NiCoMn2O6 in R3 by r²SCAN+U -> volume 9.6 Å³/atom
Si4P4SeS in Cm by r²SCAN -> K$_0$ 49 GPa
Cu$_2$CdSiS$_4$ in Pmc2$_1$ by HSE06 -> calculated direct gap E$_g$^dir 2.32 eV, D$_{calc}$ 4.22 g/cm^3, energy relative to competing phases -29 meV/atom; vs lab value: Cu2CdSiS4 (orthorhombic, Pmn21): band gap = 2.45 eV; Cu2CdSiS4 (wurtz-stannite, Pmn21): density = 4.258 g/cm³ (300 K, X-ray)
BaPb4O5 in P4/n by HSE06 -> calculated direct gap E$_g$^dir 2.85 eV, calculated electronic band gap E$_g$ with SOC included 2.81 eV, D$_{calc}$ 7.44 g/cm^3, energy relative to competing phases 50 meV/atom
strontium palladium copper arsenide Sr$_3$Pd$_2$Cu$_4$As$_6$ in I$\bar{4}$m2, (107) face by r²SCAN -> specific surface energy 0.61 J/m²
Mn6Sb2S9 in P-31m by HSE06 -> calculated energy band gap 1.93 eV
lithium nickel oxide LiNiO$_2$ in P2$_1$/m by r²SCAN+U -> formation energy -1.50 eV/atom; vs lab value: LiNiO2 (R-3m): formation enthalpy = -1.537 eV/atom (powder, 298 K, high-temperature oxide melt drop solution calorimetry)
Sr$_2$SnGeO$_6$ in I4/m by HSE06 -> calculated energy band gap 3.06 eV
protactinium iron boride Pa$_2$FeB$_{10}$ in Pbam by r²SCAN -> volume 9.6 Å³/atom
rubidium cobalt platinum telluride Rb$_2$Co$_2$PtTe$_6$ in P$\bar{3}$1m, temperature: 300 by r²SCAN -> highest principal lattice thermal conductivity (LTC) at room temperature from an r2SCAN phonon BTE calculation 2.32 W m-1 K-1, isotopically pure average lattice thermal conductivity at room temperature (r2SCAN, BTE) 1.78 W m-1 K-1, Γ$_{4ph}$/Γ$_{total}$ of heat-carrying phonons at room temperature (r2SCAN, BTE) 10.0 %, MFP below which phonons contribute 50% of κ$_{lat}$ at room temperature (r²SCAN, BTE) 24.2 nm, aa component of the lattice thermal conductivity tensor at room temperature (BTE with r2SCAN force constants) 2.32 W m-1 K-1, phonon thermal conductivity along b at room temperature from r²SCAN Boltzmann transport calculations 2.32 W m-1 K-1
KBeAs in P63/mmc, wavelength: 630, thickness: 600, diameter: 10, bias: 0.5, gap: HSE06, bands: semilocal by AMSET (on r²SCAN's bands) -> electron mobility in the photodiode 51.9 cm² V⁻¹ s⁻¹, hole mobility in the photodiode 54.0 cm² V⁻¹ s⁻¹
SiPS in Pnma by r²SCAN -> K$_0$ 39 GPa
Ca$_2$CuNi$_2$V$_3$O$_{12}$ in P2$_1$/c, temperature: 300 by Boltzmann equation in r²SCAN+U -> average frequency-normalised phonon broadening at room temperature at the r2SCAN+U level 2.7 %, relative coherence contribution to the lattice thermal conductivity at room temperature (r2SCAN+U) 39 %
hafnium zirconium oxide HfZrO$_4$ in I$\bar{4}$m2, temperature: 300 by HSE06 -> κ$_{ph}$ at room temperature along the most thermally conductive direction, from the BTE at the HSE06 level 15.79 W m-1 K-1, orientation-averaged phonon thermal conductivity at room temperature excluding phonon-isotope scattering (BTE with the HSE06 hybrid functional) 12.46 W m-1 K-1, 4-phonon scattering normalised by total scattering for heat-transporting modes at room temperature (phonon Boltzmann equation, HSE06 hybrid DFT) 9.9 %, cutoff MFP giving half of the total lattice thermal conductivity at room temperature by the BTE with the HSE06 hybrid functional 39.3 nm, a-axis lattice thermal conductivity at room temperature (BTE, HSE06) 15.79 W m-1 K-1, lattice thermal conductivity κ$_b$ at room temperature from HSE06 BTE calculations 15.79 W m-1 K-1
CuB₃S₄ in C2/m, (0 1 0) face by r²SCAN -> specific surface energy 0.72 J/m²
hafnium vanadium oxide HfV$_3$O$_8$ in Pca2$_1$ by r²SCAN+U -> formation energy -2.81 eV/atom
Si$_{12}$C$_{13}$P in I$\bar{4}$, (211) face by r²SCAN -> specific surface energy 3.47 J/m²
palladium vanadium oxide PdV$_4$O$_9$ in P4/n by r²SCAN+U -> modulus of rigidity 83.7 GPa, modulus of elasticity 211 GPa
B2AsP in I-42d by HSE06 -> formation energy -0.29 eV/atom
Zr$_6$TeS$_{17}$ in Pm by r²SCAN+rVV10 -> modulus of rigidity 24 GPa, modulus of elasticity 60 GPa
RhAsSe in P2$_1$3 by r²SCAN+rVV10 -> D$_{calc}$ 8.10 g/cm^3, energy relative to competing phases 10 meV/atom, cohesive energy 4.54 eV/atom; vs lab value: RhAsSe (pyrite-type derivative): density = 8.16 g/cm³ (298 K, X-ray density)
cesium cadmium telluride Cs$_{12}$Cd$_{13}$Te$_{22}$ in P2 by HSE06 -> calculated energy band gap 0.00 eV
LiFe$_2$AlRh$_2$O$_8$ in P4$_3$2$_1$2 by r²SCAN+U -> volume 10.2 Å³/atom
Cu$_2$CdSiTe$_4$ in I$\bar{4}$ by r²SCAN -> magnetic moment per atom 0.00 μB per atom